CoTi₅Se₁₀ [#2] | r2SCAN | formation energy from the elements: -1.2 eV/atom
LiMg₂Ag [#225] | r2SCAN | formation energy from the elements: -0.2 eV/atom
Sc₂TiAlN [#123] | r2SCAN | formation energy from the elements: -1.1 eV/atom
Rb₂Sn₂SbAs [#156] | r2SCAN+rVV10 | formation energy from the elements: -0.4 eV/atom
CuAu [#221] | r2SCAN | formation energy from the elements: -0.1 eV/atom [experiment: CuAu (P4/mmm): formation enthalpy = -17.99 kJ/mol (320 K, liquid tin solution calorimetry)]
CuMgPu2O8 [Cmmm] | r2SCAN | formation energy from the elements: -2.4 eV/atom
C₂H₃KS₃ [#14] | r2SCAN+rVV10 | formation energy from the elements: -0.3 eV/atom
Sc₂Pd₂Al₃ [#12] | r2SCAN | formation energy from the elements: -0.8 eV/atom
AlPoBr [#14] | r2SCAN+rVV10 | formation energy from the elements: -0.7 eV/atom
Ti₃Nb [#38] | r2SCAN | formation energy from the elements: 0.1 eV/atom
C8H9NS [P21/c] | r2SCAN+rVV10 | formation energy from the elements: -0.1 eV/atom
Sc₅Pt₄Ge₆ [#71] | r2SCAN | formation energy from the elements: -1.0 eV/atom